Computed values

Calculations on monoclinic Al2ZnSnN4 (space group Pm, monoclinic) with DFT (PBEsol) (remark: doubtful) yield an εs of 11. With DFT (PBEsol), we obtain for tetragonal BAl4N2As3 (space group I-4m2, tetragonal) a lowest optical phonon frequency at Γ (imaginary shown as negative) of 81.00 cm^-1. With DFT (r2SCAN), we obtain for tetragonal Cu2Si (space group P4/nmm, tetragonal) a theoretical density of 6.785 g/cm3, an average nearest-neighbor distance of 2.373 Å, a lattice constant a of 3.612 Å, a cell length c of 5.821 Å and a mean first-shell distance at the Cu site of 2.512 Å. With DFT-LDA, we obtain for trigonal NbWSSe3 (space group P3m1, trigonal) (+1.6% (0001) biaxial strain) a density of states within about 0.2 eV of the Fermi energy of 0.529 states/eV per atom. Calculations on monoclinic Hf3Zr3As3P2N (space group Cm, monoclinic) with DFT (r2SCAN) yield a density of states within about 0.4 eV of the Fermi energy of 0.176 states/eV per atom, a highest Gamma-point phonon wavenumber of the calculated cell of 415.8 cm^-1 and a mixing enthalpy with respect to R3m HfZrAsP and R3m HfZrAsN of 44.51 meV atom⁻¹. In experiments on unstrained Mo (Im-3m), the electron–phonon coupling constant is 0.41 (by McMillan's formula, inverted McMillan formula from Tc and the Debye temperature). With DFT (PBEsol), we obtain for body-centered cubic Mo ((110) plane strained biaxially by +1.6%, remaining dimensions unchanged) an electron-phonon coupling parameter of 0.447 and a mean free path of electrons at 300 K of 11.78 nm. Calculations on orthorhombic In4GaP4As (space group Imm2, orthorhombic) with SOGGA yield an average volume per atom of 25 Å^3/atom. With DFT-LDA, we obtain for Sc2O3 (space group C2/m) a lowest optical phonon frequency at Γ (imaginary shown as negative) of 106.9 cm^-1. Calculations on tetragonal Ba2Ca8ZnCd (space group I4/mmm, tetragonal) with optB88-vdW yield an average volume per atom of 39 Å^3/atom. Calculations on rhombohedral Cu2Ga2S3Se (space group R3m, rhombohedral) with rVV10 yield an average volume per atom of 21 Å^3/atom. With DFT (PBEsol), we obtain for orthorhombic TaNb2Au6Ga3 (space group Cmmm, orthorhombic) an average volume per atom of 17 Å^3/atom. Calculations on rhombohedral BaRhSi2 (space group R-3m, rhombohedral) with DFT-LDA yield an enthalpy of formation of -0.7 eV per atom. Calculations on orthorhombic Sc3SeTe2 (space group Immm, orthorhombic) with DFT (PBEsol) yield an enthalpy of formation of -1.3 eV per atom. Calculations on tetragonal Sc2N (space group I4_1/amd, tetragonal) with PET-OMat-S (machine-learned potential) yield a lowest optical phonon frequency at Γ (imaginary shown as negative) of 186.5 cm^-1. With MACE-MPA-0+D3(BJ) (machine-learned potential), we obtain for wolframite-type NiMoO4 (space group P2/c, monoclinic) (-3% (001) biaxial strain) (remark: not the ground state) a lowest optical phonon frequency at Γ (imaginary shown as negative) of 89.42 cm^-1. Calculations on Cd2SSe (space group I41/amd) (-1.5% biaxial strain in the (001) plane) with CHGNet 0.3.0 (machine-learned potential) yield an energy relative to the unstrained structure of 0.778 meV atom⁻¹ and an average in-plane normal stress (+ tensile, − compressive) of -0.346 GPa. Calculations on monoclinic RuIrCuAl3 (space group P2/m, monoclinic) with SevenNet-0 (machine-learned potential) yield a Voigt–Reuss–Hill shear modulus of 47.15 GPa, an E_VRH of 126.3 GPa, a Poisson's ratio (Voigt–Reuss–Hill average) of 0.339, a longitudinal wave velocity of the polycrystalline aggregate of 5.128 km s⁻¹, an aggregate shear-wave velocity VS of 2.531 km s⁻¹ and a θD^el of 332.5 K. Calculations on trigonal NbTi5C6 (space group P-3m1, trigonal) (+3% [0001] uniaxial strain, lateral dimensions fixed) with AM05 yield a calculated bandgap energy of 0.0 eV. With HSE06+D3(BJ), we obtain for triclinic AlGaNP (space group P1, triclinic) an average volume per atom of 15 Å^3/atom. Calculations on Sb2Se2Te (space group R3m) with r²SCAN+D3(BJ) yield a lowest optical phonon frequency at Γ (imaginary shown as negative) of 45.61 cm^-1. With hybrid DFT (HSE06), we obtain for tetragonal Pt3Cd (space group P4/mmm, tetragonal) a θD^el of 247.6 K. Calculations on Ba2SbBr (space group P4/mmm) with MACE-MPA-0 (machine-learned potential) yield an enthalpy of formation of -1.5 eV per atom. With DFT-LDA, we obtain for monoclinic ZrTiSnS6 (space group Cm, monoclinic) a calculated bandgap energy of 0.4 eV. Calculations on monoclinic WMo2S5Te (space group Cm, monoclinic) with HSE06+D3(BJ) yield an average volume per atom of 18 Å^3/atom. Calculations on AgAuAl2O4 (space group P-6m2) (+3% uniaxial strain along [0001], other dimensions held) with DFT (PBEsol) yield a calculated bandgap energy of 0.3 eV. With DFT (PBEsol), we obtain for cubic YAgCuIn (space group F-43m, cubic) an average volume per atom of 19 Å^3/atom. With SG4, we obtain for BaRhIrSn2 (space group I-4m2) (remark: without LO-TO splitting) a top zone-centre optical mode of 219 cm^-1. With B1WC, we obtain for rhombohedral Na2MnSnI6 (space group R3, rhombohedral) a largest local magnetic moment (spin contribution) of 4.476 μB. With PET-OMAD-S (machine-learned potential), we obtain for Ba3Al2MoO9 (space group P-3m1) (at 4 GPa) an average volume per atom of 12 Å^3/atom. Calculations on triclinic InGaAl2AsPSb2 (space group P1, triclinic) with DFT-LDA yield an average volume per atom of 26 Å^3/atom. With DFT (PBEsol), we obtain for tetragonal In2S2Te (space group I4_1md, tetragonal) a static refractive index n(0) averaged over directions of 2.470. Calculations on tetragonal TaPd6Sb (space group P4/mmm, tetragonal) with optB88-vdW yield a density of states within about 0.2 eV of the Fermi energy of 0.530 states/eV per atom.